Computed values

YNi2Ga (space group R-3m, No. 166) by TPSS -> average volume per atom 16.3 Å³/atom
Ga3NP2 (space group I-4m2, No. 119), -3% uniaxial strain parallel to [001] by DFT-PBEsol -> average volume per atom 16.6 Å³/atom
Hf8Al3Pb (space group P422, No. 89) by PET-OMat-S (machine-learned potential) -> G_VRH 59.88 GPa, Young's modulus (Voigt–Reuss–Hill average) 150.9 GPa, ω_max(Γ) of the simulation cell 353.1 cm-1, alloy formation enthalpy from the I4/mcm parent compounds Hf2Pb and Hf2Al -33.25 meV atom⁻¹, Poisson's ratio νH in the Hill approximation 0.260, polycrystalline longitudinal elastic wave velocity vl 4.053 km/s
BaCaW2O8 (space group I-4m2, No. 119), at the lattice parameters of BaSrW2O8 by DSH -> computed minimum direct energy gap 8.389 eV
RbLiCd3O4 (space group Cm, No. 8) by DFT-PBEsol (remark: doubtful) -> total (electronic + ionic) dielectric constant 13.0
BaRu2GeP (space group I4mm, No. 107) by DFT-r2SCAN -> mass density 7.158 g/cc, mean nearest-neighbour distance 2.562 Å, a-axis lattice constant 4.177 Å, unit-cell edge length c 11.79 Å, mean distance d_avg of the 22 nearest atoms from the Ba site 3.707 Å
CaRu2Sb2 (space group I4/mmm, No. 139), at the lattice parameters of LaRu2Sb2 by PBEsol+SOC -> computed E_gap 0.00 eV
alpha-silver gallium oxide (space group R-3m, No. 166), +3% uniaxial strain parallel to [1-100] by BEEF-vdW -> average volume per atom 12.9 Å³/atom [experiment: unstrained AgGaO2 (Pna21): volume 13.59 Å³/atom (293 K, diffraction)]